First-principles data

| Crystal | Symmetry | Case | experiment | Method | Remark | Result |
|---|---|---|---|---|---|---|
| Ti2Nb2Cr6CoNi | P2/m | - | - | r²SCAN+rVV10 | - | density of states within about 0.4 eV of the Fermi level 1.182 states/eV per atom |
| Co4CuRhAl2 | Cmmm | - | - | DFT-PBEsol | - | density of states within about 0.2 eV of the Fermi level 1.239 states/eV per atom; spin polarisation near the Fermi level -39.14 %; largest spin moment on one atom 0.488 μB; magnetocrystalline anisotropy (positive for an easy axis) -0.055 meV/atom; magnetocrystalline anisotropy per volume (positive for an easy axis) -0.769 MJ/m³; orbital moment of the most magnetic element 0.034 μB |
| Ti3NbC2N2 | R3m | uniaxial [11-20] strain of -3% | - | DFT-r2SCAN | - | mean transverse strain 0.716 % |
| ZrTeSe4 | C2/m | - | - | DFT (LDA) | - | mean electron effective mass 0.09 m_e |
| Sr2BiI | P4/mmm | with the lattice vectors of Ca2BiI | - | DFT (LDA) | - | density of states within about 0.2 eV of the Fermi level 0.163 states/eV per atom; mean Fermi velocity 3.887 10⁵ m/s |
| La3Zn4Sn2 | C2/m | - | - | WC | doubtful: it includes the strain energy of another functional's geometry | formation energy -0.48 eV/atom |
| Ag2CoAl3 | P3m1 | - | - | DFT-PBEsol | - | volume 15.0 Å³/atom |
| Ti4Ge2SnPb | P2/m | - | - | MACE-MPA-0 (machine-learned potential) | - | shear modulus (Hill average) 20.55 GPa; Young's modulus (Hill average) 57.08 GPa; Poisson's ratio (Hill average) 0.389; longitudinal speed of sound in a polycrystal 3.969 km/s; transverse speed of sound in a polycrystal 1.694 km/s; elastic Debye temperature 212.9 K |
| MnS2 | P63mc | -2.4% biaxial strain in the (0001) plane | unstrained MnS2 (Pa-3): volume = 18.76 Å³/atom (diffraction) | optPBE-vdW | - | volume 18.4 Å³/atom |
| Y4BiSb3 | Cmmm | 4 GPa | - | LAK | - | density of states within about 0.2 eV of the Fermi level 0.120 states/eV per atom |
| antifluorite K2ReCl6 | Fm-3m | - | volume = 26.64 Å³/atom (diffraction) | DFT-r2SCAN | not the ground state | volume 26.5 Å³/atom |
| Ga2AlP3 | Cm | 2 GPa | - | DFT-PBEsol | - | volume 19.8 Å³/atom |
| BaSrCo4P8 | P4/mmm | at 12 GPa | - | DFT-r2SCAN | - | change in volume -7.968 % |
| I | I4/mmm | 4 GPa | I (Cmce) at ambient pressure: band gap = 1.3 eV | GAM | - | calculated band gap 0.00 eV |
| VAu3 | Pm-3m | on the lattice of VPt3 | - | DFT-HSE06 | doubtful: the result may have an error that comes from the set-up or the analysis | bulk modulus 206 GPa |
| CaY2Pt3 | P4/mmm | - | - | DFT-r2SCAN | - | formation energy -1.21 eV/atom |
| Ta2MnFeIr2Al2 | P-4m2 | - | - | DFT-HSE06 | - | formation energy -0.54 eV/atom |
| HfZr3Co4Ni4In4 | P-43m | - | - | PBEsol+SOC | - | calculated band gap 0.00 eV |
| VAl2Fe | I-4m2 | - | - | DFT-PBEsol | - | density 5.222 g/cm³; mean distance to the nearest neighbour 2.579 Å |
| MgIrAgIn | P42/mmc | - | - | DFT-PBEsol | - | density of states within about 0.4 eV of the Fermi level 0.384 states/eV per atom |
| Ga3Se2S | P3m1 | - | - | rev-vdW-DF2 | without LO-TO splitting | highest zone-center phonon frequency 330 cm-1 |
| BiSb3S3 | R-3m | (0001) plane strained biaxially by +2% | - | r²SCAN-L | - | density of states within about 0.4 eV of the Fermi level 0.102 states/eV per atom |
| Zn2CuGaSe4 | Pmm2 | - | - | Hartree-Fock | doubtful: it includes the strain energy of another functional's geometry | energy relative to the I-42m order 52.45 meV/atom |
| La2WO6 | Pmn21 | - | - | DFT-r2SCAN | - | longest distance from O to its first shell of neighbours 2.626 Å |